Q: What does DFT-LDA give for GeP₄Rb₄S₁₂ [C2/c]?
A: The calculated band gap is 1.9 eV.
When GeP4Rb4S12 (monoclinic) is measured, the band gap is 3.0 eV.

Q: What does vdW-DF-cx give for Mo?
A: The longitudinal speed of sound is 6.57 km/s, the transverse speed of sound is 3.48 km/s and the Debye temperature is 464 K.
As measured, it has a longitudinal speed of sound of 6.25 km/s (polycrystal, 295 K), a transverse speed of sound of 3.35 km/s (polycrystal, 295 K) and a Debye temperature of 450 K (compiled low-temperature limit).